DFT results

Calculations on Al2 O6 Sr3 (I4/mmm) (gap: HSE06, wavelength: 589, thickness: 500) with DFT (r2SCAN) yield a computed EP at the smallest direct gap of 0.00 eV.
Calculations on a neutral N-site vacancy in Hf1 N3 Sc2 (P-3m1) (N-rich) with DFT (r2SCAN) yield an E_form of 4.41 eV.
With hybrid DFT (HSE06), we obtain for monoclinic Ba2BiTaO6 a computed minimum direct band gap of 3.56 eV. As measured, Ba2BiTaO6 (R-3) has a band gap of 3.2 eV (film, 40 nm, optical absorption).
Calculations on Hf2 Te1 (C2/m) with r²SCAN+rVV10 yield an atomic volume of 23.7 Å³ per atom.
With DFT (r2SCAN), we obtain for Pt7 Sc3 Si4 (C2/m) an atomic volume of 15.9 Å³ per atom.
With DFT (r2SCAN), we obtain for In1 N1 Ti4 (C2/m) a net magnetization of 0.00 Bohr magnetons per atom.
Calculations on interstitial H in TmIn2Sn (P4/mmm) with DFT (r2SCAN) (remark: 4f moments left out) yield an E_bind (single H interstitial) of -0.83 eV, a ΔV on adding one H atom of 6.8 Å³ and a ΔM_tot of the cell on adding one H atom of 0.00 μ_B.
Calculations on Al2 Mg1 O4 (P21/c) with DFT (r2SCAN) yield a G-modulus of 44 GPa and a modulus of elasticity of 117 GPa. In experiments on Al2 Mg1 O4 (Fd-3m), the Young's modulus is 238 GPa (ceramic). In experiments on Al2 Mg1 O4 (spinel, Fd-3m), the shear modulus is 108 GPa (single crystal, 298 K, Hill average from single-crystal elastic constants).
With PET-MAD, by classical dynamics, we obtain for Al2 C3 Ti5 (R-3m) (element: Al, temperature: 1400, vacancies: 4) a log₁₀ of the aluminum self-diffusion coefficient (or its upper limit) from molecular dynamics with a universal machine-learning potential at 1400 K with 4% of Al sites vacant of -6.52 cm²/s and an Al diffusion activation energy Ea (4% of Al sites vacant, MD with a universal MLIP) of 0.80 eV.
Calculations on Cs2 Sr1 Te2 (Ibam) (no spin) with DFT (r2SCAN) yield an enthalpy of formation of -1.49 eV per atom.
With hybrid DFT (HSE06), we obtain for MgGaO(BO3) (Pnma) a total (electronic + ionic) dielectric constant of 9.9.
With RPBE, we obtain for Sc6 Se5 (C2/m) a DFT-RPBE adsorption energy E_ads of N of -2.72 eV.